Compound	Symmetry	System	experimental value	Functional	Remark	Result
cubic perovskite TiCaO$_{3}$	-	-	TiCaO3 (Pnma): volume = 11.17 Å³/atom (diffraction)	DFT (r2SCAN)	-	volume per atom 11.5 Å3/atom
γ-AlTi	-	-	-	DFT (PBEsol)	without LO-TO splitting	highest phonon wavenumber at q = 0 (without LO–TO splitting) 309 cm-1
H4FeO2Cl2	C2/m	-	-	DFT (PBEsol)	-	incompressibility 24 GPa
ordered Cd$_{0.5}$Zn$_{0.5}$Se	P3m1	-0.5% isotropic strain within the (0001) plane	unstrained Cd0.5Zn0.5Se (alloy, F-43m): band gap = 2.1 eV (experimental value quoted from Adachi's 2009 compilation)	DFT (PBEsol)	-	computed E$_{g}$ 0.63 eV
ordered Sn$_{0.5}$Si$_{0.5}$O$_{2}$	Cmmm	uniaxial strain ε = -0.5% along [100]	-	DFT (PBE)	without LO-TO splitting	highest phonon wavenumber at q = 0 (without LO–TO splitting) 806 cm-1
PdRu3Ge2Si2	Pm	-	-	SevenNet-l3i5 (machine-learned potential)	-	softest optical mode frequency at q = 0 (negative if unstable) 78.31 cm-1
Nb$_{3}$S$_{4}$Se$_{2}$	-	freestanding sheet	-	DFT (PBE)	-	computed E$_{g}$ 0.00 eV
monoclinic WZnO$_{4}$	-	uniaxial strain ε = -1.5% along [100]	-	DFT (PBEsol)	-	E$_{strained}$ − E$_{unstrained}$ 1.294 meV/atom; uniaxial stress (tension positive) -2.304 GPa
FePd	R-3m	-	-	MACE-MPA-0 (machine-learned potential)	-	incompressibility 164 GPa
HfVS$_{2}$Se$_{2}$	-	freestanding sheet, +2% uniaxial strain along the shortest lattice vector	-	PW91	-	density of electronic states g(E) within roughly 0.2 eV on either side of the Fermi level 0.507 states/eV per atom; spin polarization ratio near the Fermi energy 79.35 %; largest atomic spin magnetic moment 1.076 μ_B
MoCrC2Se2	P2/m	-	-	DFT (r2SCAN)	doubtful: it includes the strain energy of another functional's geometry	enthalpy of formation 0.61 eV atom⁻¹
ZrHf$_{2}$GeO$_{8}$	R3m	-	-	DFT (PBE)	-	enthalpy of formation -2.81 eV atom⁻¹